Crystal, Space group, Case, experiment, Functional, Remark, ω_max(Γ) [1/cm]
In4SbPBi2, No. 82, -, -, MACE-MPA-0 (machine-learned potential), without LO-TO splitting, 271
tetragonal Ru2Ge3, -, 6 GPa, -, PET-MAD-S 1.6 (machine-learned potential), without LO-TO splitting, 332
Zn2C3, No. 12, -, -, HSE06, without LO-TO splitting, 1773
Cd4SSe2Te, No. 160, biaxially strained by -2% in the (10-10) plane, -, PBEsol, without LO-TO splitting, 278
Cs2Se, No. 43, -, -, PBEsol, without LO-TO splitting, 99
PtCoF6, No. 148, biaxially strained by +0.8% in the (10-10) plane, -, SevenNet-l3i5 (machine-learned potential), without LO-TO splitting, 567
Mg3HgS4, P-43m, -, -, vdW-DF-cx, without LO-TO splitting, 353
CaAlF6, Fm-3m, -, -, vdW-DF-cx, without LO-TO splitting, 586
Cu4Ni, No. 87, biaxially strained by +1.2% in the (001) plane, -, EAM (force field), without LO-TO splitting, 237
AgCa2LiI6, No. 146, -, -, r2SCAN+D4, without LO-TO splitting, 210
Au4ZrHfMg2, No. 123, -, -, PBEsol, without LO-TO splitting, 259
AuV, No. 129, -, -, PBEsol, without LO-TO splitting, 225
AlInN2, No. 166, 12 GPa, -, PBEsol, without LO-TO splitting, 653
B11 CuTi, -, -, -, EAM (force field), without LO-TO splitting, 267
InPd2Zn, No. 123, -, -, PBEsol, without LO-TO splitting, 201
AuZr2Hf, No. 123, -, -, HISS, without LO-TO splitting, 177
ZnS, No. 160, biaxially strained by +4.5% in the (0001) plane, unstrained ZnS (F-43m): highest zone-centre phonon = 277 cm⁻¹ (Raman scattering at room temperature), Stillinger-Weber (force field), without LO-TO splitting, 452
TiSe, No. 194, "uniaxial [0001] strain of +1%, laterally clamped", -, HSE06, without LO-TO splitting, 270
Al3PAs2, No. 36, -, -, PET-OMat-S (machine-learned potential), without LO-TO splitting, 415
LaSbO4, I41/a, -, -, SG4, without LO-TO splitting, 719
OsRbCsO2F4, No. 8, biaxially strained by +1.5% in the (001) plane, -, PBEsol, without LO-TO splitting, 929
Cu3Au-type SnPd3, -, biaxially strained by +1.2% in the (001) plane, -, r2SCAN, without LO-TO splitting, 197
ZnIr2Sc3, No. 123, -, -, HISS, without LO-TO splitting, 362
PdFe4Zr, No. 216, -, -, r2SCAN, without LO-TO splitting, 357
HfTlKF6, No. 149, -, -, PET-MAD-S 1.6 (machine-learned potential), without LO-TO splitting, 565
AgAl3P2Se2, P-4m2, -, -, PET-OMAD-S (machine-learned potential), without LO-TO splitting, 445
V3NbSc4Si4, No. 121, -, -, PBEsol, without LO-TO splitting, 373
SnS2, P21, -, "SnS2 (P-3m1): highest zone-centre phonon = 339 cm⁻¹ (single crystal, room-temperature far-infrared reflectivity)", PBEsol, without LO-TO splitting, 380
NaGeCl3, No. 161, biaxially strained by +0.75% in the (0001) plane, -, r2SCAN+D3(BJ)-ATM, without LO-TO splitting, 301
Ga4B2As5Sb, P3m1, -, -, r2SCAN, without LO-TO splitting, 598
Y2MgF8, No. 12, "uniaxial [010] strain of +3%, laterally clamped", -, PBEsol, without LO-TO splitting, 600
La3As2Sb, No. 164, -, -, MACE-MPA-0 (machine-learned potential), without LO-TO splitting, 163